Computed values

As measured, DyCuGe (P63mc) has a = 4.231, c = 7.179 Å (polycrystal, 300 K, powder XRD). r2SCAN+D3 gives DyCuGe in P6₃mc, no. 186 a unit-cell parameter a of 4.201 Å and a unit cell dimension c of 7.185 Å.

Experimentally, CeIn3 (Pm-3m) has a formation enthalpy of -47.88 kcal/mol (AuCu3 type, 298 K, DTA). GGA-PBEsol gives CeIn3 in Pm-3m a formation energy of -0.43 eV/atom.

LDA gives GdScS₃ in Pnma, no. 62 a formation energy of -2.12 eV/atom.

an optimally tuned hybrid with spin-orbit coupling gives ilmenite NaBiO₃ in R3̄, no. 148 (r²SCAN-relaxed geometry) a calculated min. direct gap of 3.26 eV.

As measured, ScPt3 (Pm-3m) has a formation enthalpy of -380 kJ/mol. LDA gives Cu3Au-type ScPt₃ a formation energy of -1.10 eV/atom.

Experimentally, NiF2 (P42/mnm) has a bulk modulus of 119 GPa. HSEsol gives rutile NiF2 in P42/mnm an incompressibility of 131 GPa.

Experiment gives PbCuAsS3 (Pmn21) a band gap of 1.33 eV (295 K). DD-RSH-CAM with spin-orbit coupling predicts that PbCuAsS3 in Pmn21 (on the r2SCAN structure) has a calculated min. direct gap of 1.50 eV.

In the lab, SrTiO3 (Pm-3m) shows a C44 of 123.6 GPa (single crystal, 293 K, ultrasonic). BLYP gives cubic SrTiO₃ a single-crystal elastic constant C33 of 290 GPa, a single-crystal elastic constant C44 of 107 GPa and a single-crystal elastic constant C66 of 107 GPa.

Measurements on Al0.5In0.5P (alloy, F-43m) find a smallest direct gap of 2.61 eV (film, 6e+17 carriers per cm³, p-type cladding layer in laser structure, photoreflectance). G₀W₀@r2SCAN, plus r2SCAN's shift by spin-orbit coupling gives InAlP₂ in I4̄2d, no. 122 (r²SCAN-relaxed geometry) a calculated min. direct gap of 2.55 eV.

G₀W₀@HSE06 gives wolframite-type FeWO₄ (using the r2SCAN+U-optimized structure) a calculated band gap E_g of 2.25 eV.

As measured, CaBr2 (Pnnm) has a volume of 32.74 Å³/atom (diffraction). PET-MAD (a learned potential that was trained on r2SCAN), at its own relaxed structure and not DFT's predicts that CaCl2-type CaBr₂ has a mean atomic volume of 33.1 A^3/atom.

As measured, KI (Fm-3m) has a bulk modulus of 12.15 GPa (rock salt, single crystal, 298 K, adiabatic, ultrasonic pulse). LDA predicts that rock-salt KI has an incompressibility of 16 GPa.

As measured, Cu3N (Pm-3m) has a band gap of 1.75 eV. HISS gives cubic Cu₃N (r²SCAN-relaxed geometry) a calculated band gap E_g of 1.18 eV.

When IrAl (Pm-3m) is measured, a = 2.983 Å (powder). GGA-PBE gives B2 IrAl a unit-cell parameter a of 3.016 Å.

In experiments on EuS (Fm-3m), the zone-centre TO phonon is 178 cm⁻¹ (300 K). PBE+D3 gives rock-salt EuS in Fm-3m a TO phonon frequency at Γ of 216 cm⁻¹.

Experiment gives ZrB2 (P6/mmm) a bulk modulus of 218 GPa. optB86b-vdW predicts that AlB2-type ZrB₂ has an incompressibility of 242 GPa.

r2SCAN, corrected for spin-orbit coupling predicts that C15 LaPt₂ in Fd3̄m, no. 227 has a formation energy of -1.14 eV/atom.

In experiments on GdPt2 (Fd-3m), the volume is 18.54 Å³/atom (diffraction). PBE+D3 predicts that cubic Laves phase GdPt₂ has a mean atomic volume of 18.5 A^3/atom.

When GaN (P63mc) is measured, the shear modulus is 120 GPa (isotropic average), the Young's modulus is 294 GPa, the Poisson's ratio is 0.23 (wurtzite), the C11 is 360.7 GPa (wurtzite, 0 K, antenna-transmission acoustic resonance), the C12 is 145 GPa (298 K) and the C13 is 106 GPa (wurtzite). BLYP gives hexagonal GaN a G_iso of 105 GPa, a Young's modulus (isotropic average) of 257 GPa, a ν_iso of 0.226, a single-crystal elastic constant C11 of 309 GPa, a single-crystal elastic constant C12 of 95.9 GPa and a single-crystal elastic constant C13 of 64.5 GPa.

In the lab, GaS (P63/mmc) shows a volume of 21.57 Å³/atom (diffraction). r2SCANh predicts that beta-GaS has a mean atomic volume of 22.5 A^3/atom.

r2SCAN+rVV10 gives beta-Ge3N4 in P63/m a calculated min. direct gap of 2.69 eV.

As measured, Tl2TeBr6 (P4/mnc) has an optical gap of 2.06 eV (optical). HSEsol gives Tl₂TeBr₆ in P4/mnc, no. 128 a calculated min. direct gap of 2.89 eV.

In the lab, CaAl2 (Fd-3m) shows a volume of 21.49 Å³/atom (diffraction). r2SCAN0 gives C15 CaAl₂ in Fd3̄m, no. 227 a mean atomic volume of 21.3 A^3/atom.

AM05 predicts that Cs₂SnI₆ double perovskite has a formation energy of -0.90 eV/atom.